DFT results

Task: estimate the r²SCAN+U result for FeV2O5 (P-1).
Answer: formation energy -2.21 eV/atom

Q: What does DFT (r2SCAN) give for ScIrO4 (I41md)?
A: The largest atomic moment is 0.53 μB, the magnetisation is 0.00 T and the lead of parallel spins over the best other order is -32 meV per magnetic atom.

Q: What does PBEsol+DMFT at 600 K with J = 0.6 eV and a fixed double counting, paramagnetic give for MgFeAl2 (Cmcm) (j: 0.6, double counting: fixed, bands: pbesol, kelvin: 600)?
A: The paramagnet's gap by DMFT is 0.0 eV, the mass enhancement by DMFT is 1.71, the electronic heat capacity coefficient γ by DMFT, per formula unit is 11.2 mJ/(mol K²), the paramagnet's largest lasting local moment along one axis by DMFT is 0.55 μB and the largest instantaneous local moment along one axis by DMFT is 1.67 μB.

Task: estimate the r²SCAN+U result for MnFeSbO6 (P21/c).
Answer: shear modulus 106 GPa and Young's modulus 272 GPa

Q: What does DFT (r2SCAN) give for Nb3Ru5B2 (P4/mbm)?
A: The volume is 13.3 Å³/atom.

Task: estimate the DFT (r2SCAN) result for Fe2Co5Ga (P4/mmm).
Answer: formation energy -0.17 eV/atom

Q: What does r²SCAN+rVV10 give for Rh2ZrS5 (C2/m)?
A: The net magnetic moment is 0.00 μB/atom.

Task: estimate the DFT (r2SCAN) result for Be2IrO4 (I-42d).
Answer: formation energy -1.78 eV/atom

Task: estimate the DFT (r2SCAN) result for Ti4PbSiC2 (P-6m2).
Answer: bulk modulus 151 GPa

Task: estimate the r²SCAN+U result for a Mn2FeRuO6(10-17) slab (R3).
Answer: surface energy 1.15 J/m2

Q: What does DFT (r2SCAN) give for Ti4CrMnInAl (Pmm2)?
A: The net magnetic moment is 0.10 μB/atom.

Task: estimate the DFT (r2SCAN) result for In3WN5 (P21).
Answer: calculated least direct gap 0.44 eV

Task: estimate the DFT (r2SCAN) result for Rh4Zn3Ge (Im-3m).
Answer: bulk modulus 208 GPa

Q: What does DFT (r2SCAN) give for La (lanthanum) (P42/mnm) (spin polarisation off)?
A: The volume is 37.9 Å³/atom.
Experiment gives La (Fm-3m) a volume of 37.13 Å³/atom (diffraction).

Task: estimate the DFT (r2SCAN) result for MoCrRh5Pt (Amm2).
Answer: net magnetic moment 0.00 μB/atom

Task: estimate the DFT (r2SCAN) result for SrLa (P-3) (spin polarisation off).
Answer: calculated band gap 0.00 eV

Task: estimate the r²SCAN+rVV10 result for Y4TiSb5 (R-3m) (remark: the magnetic order is undecided).
Answer: net magnetic moment 0.00 μB/atom

Task: estimate the r²SCAN+rVV10 result for Pt3InAs5 (P21/c).
Answer: volume 18.7 Å³/atom

Task: estimate the DFT (r2SCAN) result for YRhZn (Pnma).
Answer: formation energy -0.75 eV/atom

Task: estimate the DFT (r2SCAN) result for Na4YTi3Se8 (R-3m).
Answer: formation energy -1.52 eV/atom

Q: What does DFT (r2SCAN) give for LaHfNbO5 (R-3m)?
A: The largest atomic moment is 0.58 μB, the magnetisation is 0.00 T, the size of the spin polarisation at Fermi level is 0.00 % and the lead of parallel spins over the best other order is -38 meV per magnetic atom.

Q: What does PBEsol+DMFT at 600 K with a fixed double counting give for CoSi2P3 (Imm2) (double counting: fixed, bands: pbesol, kelvin: 600)?
A: The magnetic ions' share of the states at the poorer edge of the gap by DMFT, taken as 0 if there is no gap or a wide band sets it is 0.00 %.

Task: estimate the DFT (r2SCAN) result for Ti6Cr6Ge3SiSb2 (P-6).
Answer: formation energy -0.41 eV/atom

Task: estimate the PBEsol+DMFT at 600 K with a fixed double counting, paramagnetic result for Sc3TiPd4Sb4 (P-43m) (double counting: fixed, bands: pbesol, kelvin: 600).
Answer: paramagnet's gap by DMFT 0.0 eV, mass enhancement by DMFT 1.30, electronic heat capacity coefficient γ by DMFT, per formula unit 17.7 mJ/(mol K²), paramagnet's largest lasting local moment along one axis by DMFT 0.64 μB and largest instantaneous local moment along one axis by DMFT 1.70 μB

Q: What does DFT (r2SCAN) give for Fe4Be23B4 (R-3m)?
A: The density is 3.36 g/cm³, the energy above competing phases is 32 meV/atom, the cohesive energy is 4.30 eV/atom and the states at Fermi level is 0.19 per eV per atom.

Task: estimate the r²SCAN+U result for SnV2O5 (C2/c).
Answer: density 5.75 g/cm³ and energy above competing phases 28 meV/atom

Task: estimate the DFT (r2SCAN) result for CaNi5 (P6/mmm).
Answer: volume 13.4 Å³/atom

Q: What does a test of r²SCAN's magnetic order (no splitting calculated) give for TiTcO4 (Pnc2) (remark: not an altermagnet)?
A: The mean altermagnetic splitting in HSE06 is 0.000 eV.

Task: estimate the DFT (r2SCAN) result for the (01-18) surface of NbCr4C2N (R-3m).
Answer: work function 3.98 eV

Task: estimate the DFT (r2SCAN) result for La4YTi4N10 (I4/mmm).
Answer: bulk modulus 154 GPa

Q: What does r²SCAN+U give for ScV3O6 (P1)?
A: The bulk modulus is 209 GPa.

Q: What does r²SCAN+rVV10 give for Bi2SnTe5 (C2)?
A: The density is 7.19 g/cm³, the energy above competing phases is 13 meV/atom, the cohesive energy is 2.87 eV/atom and the states at Fermi level is 0.04 per eV per atom.